Simulation summary

According to WC, Zr2OsCu (space group P4/mmm, #123) (remark: doubtful: it includes the strain energy of another functional's geometry) has a formation energy of -0.32 eV/atom.
According to GGA-PBEsol, TaMoCN (space group P-6m2) has a formation energy of -0.40 eV/atom.
At the GGA-PBEsol level, RuO2 (space group P42/mnm) (remark: doubtful: it includes the strain energy of another functional's geometry) shows a formation energy of -1.13 eV/atom. Experiment gives it a formation enthalpy of -72.8 kcal/mol (298 K).
At the GGA-PBEsol level, HfZrO4 (space group Pmmn, #59) shows a formation energy of -3.51 eV/atom.
At the MS2 level, AlInO3 (space group R3c) (remark: doubtful: it includes the strain energy of another functional's geometry) shows a formation energy of -2.32 eV/atom.
According to DFT-LDA, MoPI (space group P63mc, #186) (remark: doubtful: it includes the strain energy of another functional's geometry) has a formation energy of -0.21 eV/atom.
At the DFT-LDA level, β-PtI2 (space group P21/c) (remark: doubtful: it includes the strain energy of another functional's geometry) shows a formation energy of -0.47 eV/atom. When PtI2 (phase not stated) is measured, the formation enthalpy is -17 kJ/mol (298.15 K).
At the SevenNet-l3i5 (machine-learned potential) level, Ga3AlIn2N6 (space group P31m, #157) shows a formation energy of -0.44 eV/atom.
According to SevenNet-l3i5 (machine-learned potential), CoCu3Sn4 (space group P-3m1) has a formation energy of -0.02 eV/atom.
At the optB88-vdW level, NbSiC2 (space group P3m1, #156) (remark: doubtful: it includes the strain energy of another functional's geometry) shows a formation energy of -0.03 eV/atom.
At the GGA-PBE level, a two-dimensional structure of ZrTaSnSe6 shows a formation energy of -0.80 eV/atom.
According to GGA-PBE, W6CoIr (space group Pm-3, #200) has a formation energy of 0.07 eV/atom.
According to optB86b-vdW, Na3MnCAsO7 (space group P21/m, #11) (remark: doubtful: it includes the strain energy of another functional's geometry) has a formation energy of -1.76 eV/atom.
According to PBE+D3(BJ), a two-dimensional structure of SnMoS4 (space group Pmmn, #59) (layer count 1) has a formation energy of -0.35 eV/atom.
According to MACE-MPA-0 (machine-learned potential), HfZr4O10 (space group I4/m, #87) has a formation energy of -3.49 eV/atom.
According to SCAN, HfZr2Ti2N5 (space group C2/m, #12) (remark: doubtful: it includes the strain energy of another functional's geometry) has a formation energy of -1.95 eV/atom.
According to DFT-LDA, HfSnS2Se2 (space group P2/m, #10) (remark: doubtful: it includes the strain energy of another functional's geometry) has a formation energy of -0.89 eV/atom.
At the PBE+D3(BJ) level, MnBi2Se2Te2 (space group R3m) shows a formation energy of -0.30 eV/atom.
At the PET-OMat-S (machine-learned potential) level, a sheet of In4TeSeS2 (space group Pm) (1 layer) (remark: doubtful: it includes the strain energy of another functional's geometry) shows a formation energy of -0.47 eV/atom.
At the MACE-MPA-0+D3(BJ) (machine-learned potential) level, ZrTiO4 (space group Pmc21, #26) shows a formation energy of -3.23 eV/atom. Measurements on ZrTiO4 (Pbcn) find a formation enthalpy of -2024.1 kJ/mol, or -3.4964 eV/atom (298 K).
At the GGA-PBEsol level, RuCo3Si8 (space group Cmmm, #65) shows a formation energy of -0.51 eV/atom.
According to r2SCAN+D3(BJ), a two-dimensional structure of In2GaSeS3 (space group P3m1, #156) (layer count 1) has a formation energy of -0.62 eV/atom.
At the BLYP+D3 level, MgZn2In2O6 (space group R3m) shows a formation energy of -2.00 eV/atom.
According to optB88-vdW, RhGe (space group Pnma) (remark: doubtful: it includes the strain energy of another functional's geometry) has a formation energy of -0.40 eV/atom. As measured, RhGe (Pnma) has a formation enthalpy of -113.8 kJ/mol, or -0.5897 eV/atom (direct synthesis calorimetry).
At the MACE-MPA-0 (machine-learned potential) level, NaLiLa2Ti4O12 (space group I4/mmm, #139) shows a formation energy of -3.18 eV/atom.
At the MS2 level, LaAuO2 (space group R-3m, #166) (remark: doubtful: it includes the strain energy of another functional's geometry) shows a formation energy of -2.26 eV/atom.
At the DFT-LDA level, ZrMoS3Te (space group P3m1) (remark: doubtful: it includes the strain energy of another functional's geometry) shows a formation energy of -1.07 eV/atom.
According to GGA-PBEsol, Ca2MgP2O8 (space group R-3m) has a formation energy of -2.81 eV/atom.
At the DFT-LDA level, a two-dimensional structure of CrSiTe3 (remark: doubtful: it includes the strain energy of another functional's geometry) shows a formation energy of -0.04 eV/atom.
According to PET-MAD-S 1.6+D3(BJ) (machine-learned potential), Sn2NBr (space group Pmn21, #31) has a formation energy of -0.22 eV/atom.
According to PET-MAD-S 1.6+D3(BJ) (machine-learned potential), Al5InP4As2 (space group Cm) has a formation energy of -0.60 eV/atom.
According to PET-OMAD-S (machine-learned potential), Ta3In5 (space group Im-3m, #229) has a formation energy of 0.43 eV/atom.